Calculated properties

Within r²SCAN, orthorhombic EuZnGeS$_{4}$ (Fddd) is found to have an average Bader volume of Eu of 20.5 Å^3, an average Bader volume of Zn of 12.9 Å^3, an average Bader volume of Ge of 12.9 Å^3 and an average Bader volume of S of 28.1 Å^3.
triclinic C$_{12}$H$_{12}$CdCl$_{2}$N$_{2}$O$_{2}$ (P$\bar{1}$) was studied in r²SCAN+rVV10, where its volume per atom equals 9.6 Å3/atom. As measured, it has a volume of 10.04 Å³/atom (297 K, diffraction).